DFT results

Calculations on AgBiTe2 (R-3m, rhombohedral) with LAK yield a DOS within ~0.2 eV of E_F of 0.102 states/eV per atom.

Calculations on Li (Im-3m, cubic) with DFT (PBE) yield a DOS within ~0.2 eV of E_F of 0.483 states/eV per atom, a ⟨v_F⟩ of 8.330 10⁵ m/s, an orientationally averaged unscreened plasma frequency of 6.710 eV and an orientation-averaged ρλ product of 9.429 10⁻¹⁶ Ω m². Experimentally, it has a plasma energy of 6.4 eV (Drude fit to optical data).